Simulation summary

| compound | symmetry | case | functional | remark | result | experiment |
|---|---|---|---|---|---|---|
| Cs2Rb2HgBi2 | R-3m | (11-20) surface, 9.5 Å film | DFT (r2SCAN) | - | ionization energy 2.8 eV | - |
| CsRbNa2Cu2P2 | Pm | - | DFT (PBEsol) | doubtful | hole mass (harmonic mean over directions) 1.917 m_e | - |
| TaB | Cmcm | Hf substituting for Ta, 1 in 14 | BEEF-vdW | doubtful: it includes the strain energy of another functional's geometry | substitution energy 0.0 eV | - |
| Zr₆AuGa | Pm3̄, No. 200 | - | DFT (PBEsol) | - | density of states within about 0.4 eV of the Fermi level 0.886 states/eV per atom | - |
| YbAl₂Ge₂ | P3̄m1, No. 164 | neutral aluminum interstitial, 30-atom cell | DFT (PBEsol) | doubtful | density of states within about 0.4 eV of the Fermi level 1.470 states/eV per atom | - |
| Zr2N | P-3m1 | neutral C interstitial, 27-atom cell | EV93 | - | density of states within about 0.4 eV of the Fermi level 0.632 states/eV per atom | - |
| Ba4CaF10 | I4/m | (101) surface, 10.2 Å film | DFT (PBEsol) | - | electron affinity 1.2 eV | - |
| Zr₈SnSi₃Ge₄ | Cm, No. 8 | - | DFT (PBEsol) | - | volume 18 Å³/atom | - |
| alpha-cristobalite SiO₂ | - | - | DFT (r2SCAN) | - | volume 14 Å³/atom | volume = 14.40 Å³/atom (338 K, diffraction) |
| Nb5W4 | I4/mmm | - | DFT (r2SCAN) | - | lattice constant a 9.730 Å; lattice constant c 3.223 Å; density 13.06 g/cm³; mean distance to the nearest neighbour 2.771 Å; shortest distance between two atoms 2.755 Å | - |
| Mo4Cr5 | I4/mmm | neutral Cr vacancy (8-fold site), 27-atom cell | DFT (PBEsol) | - | density of states within about 0.4 eV of the Fermi level 0.786 states/eV per atom | - |
| LaNiO₆I (112̄0) surface | P312, No. 149 | 5.2 Å film | HSE12s | - | net magnetic moment 0.2 μB/atom | - |
| Y₂CoIr₂Rh | C2/m, No. 12 | - | WC | doubtful: it includes the strain energy of another functional's geometry | energy of mixing from Y2Ir3Rh and Y2Co3Rh in the R-3m structure -33.20 meV/atom | - |
| Cu3Sn | P63/mmc | Ta substituting for Cu, 1 in 18 | hybrid DFT (HSE06) | - | density of states within about 0.4 eV of the Fermi level 0.257 states/eV per atom | - |
| RuNbO4 | I41md | (110) surface, 4.8 Å film | HISS | - | net magnetic moment 0.2 μB/atom | - |
| Ti₂Nb₄Mo₈AlAg | C2/m, No. 12 | - | DFT (r2SCAN) | - | density 8.774 g/cm³; mean distance to the nearest neighbour 2.714 Å; lattice constant a 14.94 Å; lattice constant b 4.508 Å; lattice constant c 7.814 Å; β of the conventional cell 99.90 ° | - |
| Ti₄VGa₅ | P4/mmm, No. 123 | - | hybrid DFT (HSE06) | - | theoretical band gap 0.0 eV | - |
| Sr₆IrRhC₆P₄N₂ | Pm, No. 6 | - | DFT (r2SCAN) | - | density 3.997 g/cm³; mean distance to the nearest neighbour 1.929 Å; lattice constant a 9.262 Å; lattice constant b 5.664 Å; lattice constant c 9.305 Å; β of the conventional cell 117.2 ° | - |
| In5GaSe3S3 | Cm | - | rVV10 | - | shear modulus (Hill average) 14.76 GPa; Young's modulus (Hill average) 37.89 GPa; Poisson's ratio (Hill average) 0.283 | - |
| KHO | P21/c | Rb substituting for K, 1 in 24 | r²SCAN+D3(BJ) | - | substitution energy 0.2 eV | - |
| ReSeTe | - | arsenic atom occupying a selenium lattice site (site 1 of 2) in a sheet, 1 in 12 | DFT (r2SCAN) | doubtful | work function 4.9 eV | - |
| ScIn₂AlN₄ (100) surface | I4̄, No. 82 | 9.6 Å film | DFT (PBEsol) | - | ionization energy 5.3 eV | - |
| Pt2Au2Cu3 | P-1 | - | EAM (force field) | - | volume 14 Å³/atom | - |
| SrTa₄O₁₁ | P6₃22, No. 182 | phosphorus atom occupying an oxygen lattice site (site 2 of 3), 1 in 22 | PBEsol+SOC | - | theoretical gap between filled and empty levels 0.707 eV | - |